Simulation summary

With OFR2, we obtain for AsGaIn4Sb4 (space group R3m) (+1% uniaxial strain along [0001]) an electronic density of states near the Fermi level (within about 0.2 eV) of 0.067 states/eV per atom.
Calculations on Li2Se2Sr (space group I41/amd) with HSE06 yield a computed smallest valence-to-conduction band gap at the same k-point of 3.339 eV.
With v2-sregTM, we obtain for CoFeMnNi5 (space group Amm2) a net magnetization of 1.36 μB/atom.
Calculations on Ni2Sc3Zn (space group P4/mmm) with HSE06 yield an electronic density of states near the Fermi level (within about 0.2 eV) of 0.364 states/eV per atom.
Calculations on ScVSb (space group I4/mmm) with HISS+SOC yield a cell volume per atom of 19.7 Å³/atom.
Calculations on CoGeTi (space group Pnma) with SevenNet-l3i5 (machine-learned potential) (remark: without LO-TO splitting) yield a highest Γ-point phonon frequency of 298 cm^-1.
With PET-OMat-S (machine-learned potential), we obtain for MnFe2Pt2Co5 (space group P4mm) an elastic stiffness c44 of 122.9 GPa, an isotropic Poisson ratio (VRH) of 0.310, a speed of sound (longitudinal, polycrystalline) of 4.957 km/s, a S-wave velocity of the polycrystalline material of 2.601 km/s and a θ_D from the mean sound velocity of 375.6 K.
Calculations on HgMg3S8Zn4 (space group P3m1) with HSE06 yield a D_calc of 3.787 g/cc, a mean NN distance of 2.386 Å, a lattice constant a of 3.942 Å, a unit-cell parameter c of 25.79 Å and a mean distance between the sulfur site and the 4 closest atoms of 2.417 Å.
Calculations on Mg4NbO9Ta (space group P3c1) with DD-r2SCANH yield a computed smallest valence-to-conduction band gap at the same k-point of 6.602 eV.
Calculations on Ca4N4Ti (space group P-1) (-3% uniaxial strain along [001], other dimensions held) with MACE-MPA-0 (machine-learned potential) yield a total energy per atom referenced to zero strain of 4.940 meV per atom and a σ_uniaxial (tensile > 0) of -3.359 GPa.
With r2SCAN, we obtain for Cd2Pb2SSe3 (space group P3m1) a computed electronic band gap of 1.21 eV.
With r2SCAN+D3(BJ), we obtain for BeCdGeO4 (space group I-4) an average electron effective mass of 0.33 m0.
Calculations on Ta2W3Sn (space group Cmmm) with BEEF-vdW yield an electronic density of states near the Fermi level (within about 0.2 eV) of 0.619 states/eV per atom.
In the lab, ZrS2 (P-3m1) shows a bulk modulus of 32.7 GPa (powder, synchrotron XRD without pressure medium). With rVV10, we obtain for zirconium disulphide (ZrS2) (space group P63mc) a bulk modulus K of 38 GPa.
With SevenNet-l3i5 (machine-learned potential), we obtain for CrGa12 (space group Im-3) (remark: without LO-TO splitting) a highest Γ-point phonon frequency of 132 cm^-1.
Calculations on BaCu2Sn2Y (space group P-3m1) with PBEsol yield a formation energy of -0.57 eV per atom.